| Compound | Space group | System | Method | Remark | Result | experimental value |
|---|---|---|---|---|---|---|
| Zn3Mo2O9 | P21/m | Hf incorporated on the Mo sublattice (site 2 of 2), 1-in-4 replacement | r2SCAN+rVV10 | - | net spin moment of the cell 2 μB; largest spin moment on one atom 0.455 μB | - |
| Sc3Rh2Al | P4/mmm | neutral Rh-on-Sc antisite (next to 4 Al, 4 Rh and 6 Sc), 24-atom cell, from the pure elements | vdW-DF-cx | doubtful: it includes the strain energy of another functional's geometry | defect formation energy 0.70 eV | - |
| BaCuGe3 | I4mm | (100) surface, 4.5 Å film | PBEsol+SOC | - | work function 3.63 eV | - |
| ZrCu9Zn2 | C2/m | neutral Zr on the Zn site, supercell size: 36 atoms | HISS | - | density of states within about 0.4 eV of the Fermi level 0.339 states/eV per atom | - |
| (101) Y6In3O2 surface | I4/mmm | d_slab = 9.1 Å | r²SCAN | - | mean distance to the nearest neighbour 2.548 Å; distance between the film's outermost nuclei 8.310 Å; shortest distance between two atoms 2.244 Å | - |
| (11-20) Pb4SnSeTe4 surface | R-3m | d_slab = 4.5 Å | optB88-vdW | - | ionization potential 4.74 eV | - |
| Hf4N | Cmmm | - | r²SCAN | - | density of states within about 0.4 eV of the Fermi level 0.509 states/eV per atom | - |
| (101) scheelite-type LuVO4 surface | - | d_slab = 13.5 Å | WC | doubtful: it includes the strain energy of another functional's geometry | surface energy 1.13 J/m² | - |
| ordered Ta0.2Nb0.8C | R-3m | - | PBEsol | - | density of states within about 0.4 eV of the Fermi level 0.352 states/eV per atom | - |
| In4N2PAs | P-42m | Si incorporated on the P sublattice, 1-in-4 replacement | r²SCAN | - | substitution energy 1.92 eV | - |
| PdAsS | P213 | (001) surface, 8.9 Å film | PBEsol | - | density of states within about 0.2 eV of the Fermi level 0.411 states/eV per atom | - |
| PdAu | C2/m | Cu incorporated on the Au sublattice, 1-in-18 replacement | r²SCAN | - | density of states within about 0.4 eV of the Fermi level 0.834 states/eV per atom | - |
| (010) Pd6Cu5Ge surface | Cmmm | d_slab = 6.3 Å | r2SCAN+D3(BJ)-ATM | - | computed band gap 0.00 eV | - |
| AgAlO2 | P63/mmc | As incorporated on the Al sublattice, 5.56% As doping | r2SCANh | - | computed widest gap near the Fermi level 1.727 eV; computed gap between filled and empty levels 1.727 eV | undoped AgAlO2 (Pna21): band gap = 2.95 eV (powder) |
| FeBi2F8 | C2/m | - | HISS | - | computed band gap 4.33 eV | - |
| (11-20) HfV3C4 surface | R-3m | d_slab = 4.5 Å | vdW-DF3-opt1 | doubtful: it includes the strain energy of another functional's geometry | surface energy 3.52 J/m² | - |
| (11-20) ordered Mg0.2Cd0.4Hg0.4Te surface | R3m | d_slab = 9.2 Å | MS1 | - | computed band gap 1.28 eV | - |
| (110) Ti2MoSb surface | P4/mmm | d_slab = 12.0 Å | r²SCAN | - | surface energy 1.34 J/m² | - |
| La3Al2Sn2 | Immm | (100) surface, 8.8 Å film | r²SCAN | - | work function 3.49 eV | - |
| NiCu15 | P-6m2 | neutral Cu vacancy (site 1 of 5), supercell size: 48 atoms | r²SCAN | - | density of states within about 0.4 eV of the Fermi level 0.356 states/eV per atom | - |
| ScCrS3 | R-3 | neutral Sc vacancy, 30-atom supercell, elemental reference states | PBEsol | - | defect formation energy 5.81 eV | - |
| (001) HfTiAuN surface | Cmcm | d_slab = 4.3 Å | r²SCAN | - | computed band gap 0.00 eV | - |
| In3Al2As5 | C2/m | neutral Al vacancy, 30-atom cell | r²SCAN | - | mean outward shift of the defect site's first shell of neighbours 0.196 Å; largest shift of a host atom 0.263 Å | - |
| Tl2MnCl2Br4 | I4/mmm | neutral native Cl interstitial, 36-atom supercell, elemental reference states | r²SCAN | doubtful: the cell's symmetry or starting geometry may have kept it from a lower structure | defect formation energy 1.62 eV | - |
| LiNbSO | C2/m | - | MACE-MPA-0+D3(BJ) (machine-learned potential) | - | elastic Debye temperature 489.2 K | - |
| (010) Pd5Au surface | C2/m | d_slab = 4.1 Å | r2SCAN+SOC | doubtful | density of states within about 0.2 eV of the Fermi level 1.940 states/eV per atom | - |
| (100) CaNi4Sb2 surface | I4/mcm | d_slab = 7.6 Å | LDA | - | computed band gap 0.00 eV | - |
| Ba6RhSb2 | P31m | - | r²SCAN | - | density of states within about 0.4 eV of the Fermi level 0.787 states/eV per atom | - |
| VO2 | Cmcm | - | SevenNet-0 (machine-learned potential) | - | volume 12.7 Å³ per atom | VO2 (P21/c): volume = 9.79 Å³/atom (diffraction) |
| CoNiCu | P4/nmm | - | PBEsol | - | transverse speed of sound in a polycrystal 3.089 km/s; elastic Debye temperature 467.4 K | - |
| (100) Sc2MoSi2 surface | P4/mbm | d_slab = 6.7 Å | r2SCAN+SOC | - | density of states within about 0.2 eV of the Fermi level 0.930 states/eV per atom | - |
| cubic BaSnO3 | - | Rh incorporated on the Sn sublattice, 1-in-8 replacement | B3LYP | - | computed widest gap near the Fermi level 1.336 eV; computed gap between filled and empty levels 0.000 eV; net spin moment of the cell 1 μB; largest spin moment on one atom 0.587 μB | undoped BaSnO3 (perovskite, Pm-3m): band gap = 3.1 eV |